compound  symmetry  case  functional  remark  result  measured
AlCo2Ni  P21/m  -  DFT-PBEsol  -  D(E) averaged from about 0.2 eV below to about 0.2 eV above EF 0.890 states/eV per atom; spin polarization near EF -37.12 %; largest atomic spin magnetic moment 1.291 μ_B  -
PdNi  R-3m  -1.5% uniaxial strain along [11-20], other dimensions held  DFT-PBE  -  D(E) averaged from about 0.2 eV below to about 0.2 eV above EF 1.613 states/eV per atom; mean magnitude of the group velocity on the Fermi surface 2.831 10⁵ m/s; spin polarization near EF -77.08 %; largest atomic spin magnetic moment 0.796 μ_B; strain energy 2.839 meV per atom; uniaxial normal stress (compression negative) -4.516 GPa  -
TiTaSi2  P-6m2  -1.2% uniaxial strain along [001]  DFT-PBEsol  -  D(E) averaged from about 0.2 eV below to about 0.2 eV above EF 0.432 states/eV per atom; mean magnitude of the group velocity on the Fermi surface 6.347 10⁵ m/s  -
L21 Ni2MnSi  -  -  SCAN  -  D(E) averaged from about 0.2 eV below to about 0.2 eV above EF 0.512 states/eV per atom; mean magnitude of the group velocity on the Fermi surface 5.163 10⁵ m/s; spin polarization near EF -23.93 %; largest atomic spin magnetic moment 3.638 μ_B  -
NbRuBa2O6  #123  -  WC  -  D(E) averaged from about 0.2 eV below to about 0.2 eV above EF 0.331 states/eV per atom; spin polarization near EF -15.26 %; largest atomic spin magnetic moment 0.687 μ_B  -
Ta2NbN3  P-6  -  PW91  doubtful  D(E) averaged from about 0.2 eV below to about 0.2 eV above EF 0.114 states/eV per atom  -
ordered Ta0.5Nb0.5C  #166  -1% (0001) biaxial strain  DFT (LDA)  -  D(E) averaged from about 0.2 eV below to about 0.2 eV above EF 0.328 states/eV per atom; mean magnitude of the group velocity on the Fermi surface 7.754 10⁵ m/s; mean in-plane normal stress in the tension-positive convention -6.614 GPa  -
CuRh2  #140  -  DFT (LDA)  -  D(E) averaged from about 0.2 eV below to about 0.2 eV above EF 1.827 states/eV per atom; spin polarization near EF 5.81 %; largest atomic spin magnetic moment 0.584 μ_B  -
CaCu5-type Co5La  -  -  DFT-PBEsol  -  D(E) averaged from about 0.2 eV below to about 0.2 eV above EF 1.573 states/eV per atom; spin polarization near EF -79.31 %; largest atomic spin magnetic moment 1.485 μ_B  ordered moment = 1.6 μB (for Co, 293 K, time-of-flight neutron powder diffraction)
Sn4IrLa2  #38  +3% (010) biaxial strain  DFT-PBE  -  D(E) averaged from about 0.2 eV below to about 0.2 eV above EF 0.557 states/eV per atom; strain energy 15.61 meV per atom; mean in-plane normal stress in the tension-positive convention 2.979 GPa  -
ordered Hf0.25Ti0.75  #123  [110]–[001] shear strain: +6.75%  DFT (r2SCAN)  -  D(E) averaged from about 0.2 eV below to about 0.2 eV above EF 1.573 states/eV per atom; strain energy 17.18 meV per atom; stress in shear 4.330 GPa  -
NbTiCo4  F-43m  -  DFT (r2SCAN)  -  D(E) averaged from about 0.2 eV below to about 0.2 eV above EF 1.091 states/eV per atom; spin polarization near EF 30.75 %; largest atomic spin magnetic moment 1.448 μ_B  -
ScGa3C  Pm-3m  -  LDA (VWN)  doubtful  D(E) averaged from about 0.2 eV below to about 0.2 eV above EF 0.609 states/eV per atom  -
Ru2SrGeO6  #123  at a pressure of 2 GPa  WC  doubtful  D(E) averaged from about 0.2 eV below to about 0.2 eV above EF 0.495 states/eV per atom; largest atomic spin magnetic moment 0.849 μ_B  -
MoRuCN  #187  -  DFT-PBEsol  -  D(E) averaged from about 0.2 eV below to about 0.2 eV above EF 0.683 states/eV per atom  -
ordered Ta0.4Nb0.6N  #8  +2% equibiaxial strain in (001), other strain components zero  DFT-PBE  doubtful  D(E) averaged from about 0.2 eV below to about 0.2 eV above EF 0.067 states/eV per atom  -
ZrNbSr2O6  #123  -  DFT-PBE  -  D(E) averaged from about 0.2 eV below to about 0.2 eV above EF 0.230 states/eV per atom  -
Al3Ru  #65  lattice fixed to that of AgAl3  DFT-PBEsol  -  D(E) averaged from about 0.2 eV below to about 0.2 eV above EF 0.802 states/eV per atom; spin polarization near EF -16.34 %; largest atomic spin magnetic moment 0.202 μ_B  -
SnSi2CGe2  #44  +2.4% [010] uniaxial strain  DFT (LDA)  -  D(E) averaged from about 0.2 eV below to about 0.2 eV above EF 0.021 states/eV per atom; strain energy 5.497 meV per atom; uniaxial normal stress (compression negative) 3.940 GPa  -
SnIn3Ag3Sb  #6  +1.2% (010) biaxial strain  DFT-PBE  doubtful  D(E) averaged from about 0.2 eV below to about 0.2 eV above EF 0.371 states/eV per atom  -
TaV2MoSe6  R3  -  DFT (LDA)  doubtful  D(E) averaged from about 0.2 eV below to about 0.2 eV above EF 0.691 states/eV per atom; spin polarization near EF 22.14 %; largest atomic spin magnetic moment 1.456 μ_B  -
In6HgAg  #187  -0.5% (0001) biaxial strain  DFT-PBE  -  D(E) averaged from about 0.2 eV below to about 0.2 eV above EF 0.414 states/eV per atom; strain energy 0.275 meV per atom; mean in-plane normal stress in the tension-positive convention -0.272 GPa  -
MoNbS4  #187  +0.75% [11-20] uniaxial strain  PBE+D3(BJ)  -  D(E) averaged from about 0.2 eV below to about 0.2 eV above EF 0.433 states/eV per atom; strain energy 0.484 meV per atom; uniaxial normal stress (compression negative) 1.345 GPa  -
AuCu2Sb  #216  -  DFT (LDA)  -  D(E) averaged from about 0.2 eV below to about 0.2 eV above EF 0.433 states/eV per atom; mean magnitude of the group velocity on the Fermi surface 5.494 10⁵ m/s  -